DFT results

rev-vdW-DF2 run on cotunnite-type BaF2 finished: volume = 18 Å³ per atom; vs lab value: BaF2 (Fm-3m): volume 19.86 Å³/atom (diffraction)
PBEsol run on HgNO3 in R3m, No. 160 finished: volume = 14 Å³ per atom; vs lab value: HgNO3 (P21): volume 15.12 Å³/atom (diffraction)